DFT results

formula & symmetry & system & theory & remark & result & observed \\
\hline
BaNi2PtO6 & P312, no. 149 & - & DFT-r2SCAN & - & ρ 6.31 g/cm³; decomposition energy ΔE_d (compound minus competing phases) 12 meV per atom; cohesive energy per atom 4.81 eV/atom & - \\
Ra2MnReO6 & R-3m, no. 166 & - & DFT-r2SCAN & - & max. atomic moment 4.12 μ_B; magnetization 0.16 T; unsigned degree of spin polarisation at E_F 100 %; magnetic energy difference ΔE = E_other − E_FM (lowest-energy other order) 13 meV per magnetic atom & - \\
Ra2FeMoO6 & I4/mmm, no. 139 & - & DFT-r2SCAN & - & ρ 8.43 g/cm³; cohesive energy per atom 5.49 eV/atom; N(E_F) 0.21 per eV per atom & - \\
B1 magnesium selenide & - & - & diffusion Monte Carlo on cohesion (with LDA's fixed nodes) & - & diffusion Monte Carlo cohesive energy 3.56 eV/atom & MgSe (phase not stated): cohesive energy = 662 kJ/mol, or 3.43 eV per atom (heats of formation) \\
double perovskite Cs2AgInBr6 & Fm-3m & - & r2SCAN+rVV10 & - & magnetic moment 0.0 Bohr magnetons per atom & - \\
HSi2O3Cl & P3, no. 143 & - & optB86b-vdW & - & E_form -2.1 eV/atom & - \\
TcO(SeO3) & C2/m & - & r2SCAN+rVV10 & - & E_form -1.2 eV/atom & - \\
LiYCoH5 & P4/nmm, no. 129 & - & DFT-HSE06 & - & calculated VBM–CBM gap 1.4 eV & - \\
Rb2AgAuI6 & C2/m & - & r2SCAN+rVV10 & - & ρ 5.25 g/cm³; decomposition energy ΔE_d (compound minus competing phases) 21 meV per atom; cohesive energy per atom 2.50 eV/atom & - \\
LiSbF6 (lithium hexafluoroantimonate) & R-3, no. 148 & - & DFT-r2SCAN & - & atomic volume 13 Å³/atom & - \\
WBO4 & I41/a, no. 88 & - & DFT-HSE06 & - & calculated VBM–CBM gap 2.7 eV & - \\
Na2NiVF7 & Imma, no. 74 & - & DFT-r2SCAN & the magnetic order is undecided & magnetic moment 0.0 Bohr magnetons per atom & - \\
(PBr3)(P4O9) & R3m, no. 160 & - & r2SCAN+D3 & - & E_form -1.6 eV/atom & - \\
MnRuAl & P3m1, no. 156 & - & DFT-PBE & - & E_form -0.4 eV/atom & - \\
WFeB & Pnma, no. 62 & - & DFT-PBE & - & magnetic moment 0.0 Bohr magnetons per atom & - \\
C49 hafnium digermanide & - & - & DFT-PBE & - & atomic volume 18 Å³/atom & volume = 18.03 Å³/atom (diffraction) \\
Sc3Hf3CoGa2 & P-62m & - & DFT-PBE & - & atomic volume 20 Å³/atom & - \\
LiTlSO4 & P63, no. 173 & - & DFT-HSE06 & - & atomic volume 15 Å³/atom & - \\
TaNbS & P4/nmm, no. 129 & - & r2SCAN+rVV10 & - & atomic volume 17 Å³/atom & - \\
CsNdTa2O7 & P4/mmm, no. 123 & - & DFT-HSE06 & 4f levels left out & calculated VBM–CBM gap 3.8 eV & CsNdTa2O7 (phase not stated): band gap = 4.4 eV (powder) \\
Co3TeO6 (tricobalt tellurate) & R3, no. 146 & - & r2SCAN+rVV10 & - & energy separation between spin-up and spin-down conduction band minima 0.21 eV & - \\
Rb2Pd3Se4 & Fmmm, no. 69 & - & DFT-r2SCAN & - & calculated VBM–CBM gap 1.0 eV & - \\
MgAl2C2 & P63/mmc & - & DFT-r2SCAN & - & E_form 0.2 eV/atom & - \\
CaCuGe & P63/mmc & no spin & DFT-r2SCAN & - & incompressibility 60 GPa & - \\
K3SbO4 & P2/c & - & DFT-HSE06 & - & magnetic moment 0.0 Bohr magnetons per atom & - \\
RbNi3Te3 & Fmmm, no. 69 & - & r2SCAN+rVV10 & the magnetic order is undecided & max. atomic moment 0.53 μ_B; magnetization 0.11 T; unsigned degree of spin polarisation at E_F 31 %; magnetic energy difference ΔE = E_other − E_FM (lowest-energy other order) 0.0 meV per magnetic atom & - \\
RbSbCl2F2 & P2/c & - & r2SCAN+rVV10 & - & E_form -2.1 eV/atom & - \\
NaNbOBr4 & P1, no. 1 & - & rev-vdW-DF2 & - & E_form -1.5 eV/atom & - \\
Zn2NCl & Pna21, no. 33 & - & r2SCAN+rVV10 & - & E_form -0.7 eV/atom & - \\
MgH2SO4F2 & P21/c & - & HSE06+D3 & - & E_form -1.9 eV/atom & - \\
Na2MnO3 & C2/m, no. 12 & - & DFT-r2SCAN & - & atomic volume 10 Å³/atom & - \\
Na3MoCl6 & P-31c & - & r2SCAN+rVV10 & - & calculated VBM–CBM gap 2.6 eV & - \\